First-principles data

crystal	space group	lab value	theory	remark	result
Hf2AsTe2	R-3m	-	r2SCAN+rVV10	-	calculated density 8.85 g/cm3; energy relative to competing phases -7 meV atom⁻¹; cohesive energy E$_c$ 5.35 eV per atom; density of states at the Fermi level 0.29 per eV per atom
FePTa	P$\bar{6}$2m, no. 189	-	DFT-r2SCAN	-	computed VBM–CBM gap 0.0 eV
KSbO3	Fd-3m	-	DFT-HSE06	-	computed E$_g$^dir 3.52 eV
LaReO4(SO4)	I-4m2	-	DFT-r2SCAN	-	ΔE$_f$ -2.2 eV per atom
CLiN	I4mm, no. 107	CLiN (orthorhombic, Pnma): density = 1.025 g/cm³	DFT-r2SCAN	-	calculated density 1.39 g/cm3; cohesive energy E$_c$ 4.93 eV per atom
GeH$_6$Rb$_2$	Fm$\bar{3}$m, no. 225	-	DFT-HSE06	-	computed VBM–CBM gap 2.2 eV
Eu$_2$O$_3$	R$\bar{3}$c, no. 167	-	the Hubbard-I limit (on PBEsol, with multiplets scaled to measurement)	-	valence-band-to-4f charge-transfer energy 3.3 eV; lanthanide valence in the Hubbard-I approximation 3
LiMnO$_6$Sn$_2$	C2/m, no. 12	-	r2SCAN+U	-	net spin moment 0.0 Bohr magnetons per atom
CdI2-type I$_2$V	P$\bar{3}$m1, no. 164	-	r2SCAN+U	the magnetic order is undecided	largest site-resolved magnetic moment 2.73 μB; magnetization 0.33 T; ferromagnetic stabilization energy relative to the lowest competing magnetic order 0.0 meV per magnetic atom
B$_2$CaH$_8$	I$\bar{4}$2d, no. 122	-	DFT-HSE06	-	cell volume per atom 16 Å³/atom
AcPaO4	C2/m	-	DFT-r2SCAN	-	ΔE$_f$ -3.9 eV per atom
antifluorite Na$_2$Te	-	-	DFT-r2SCAN	-	net spin moment 0.0 Bohr magnetons per atom
Al$_2$CaSe$_4$	Fd$\bar{3}$m, no. 227	-	DFT-r2SCAN	-	ΔE$_f$ -1.2 eV per atom
Ni$_8$Sn$_3$Zn$_5$	Pm$\bar{3}$m, no. 221	-	DFT-r2SCAN	-	bulk modulus B 159 GPa
BaAu2Ge2	I4/mmm	-	DFT-r2SCAN	-	calculated density 9.83 g/cm3; energy relative to competing phases 9 meV atom⁻¹; cohesive energy E$_c$ 3.85 eV per atom; density of states at the Fermi level 0.35 per eV per atom
NiO$_2$Rb$_5$	Immm, no. 71	-	DFT-r2SCAN	-	ΔE$_f$ -0.7 eV per atom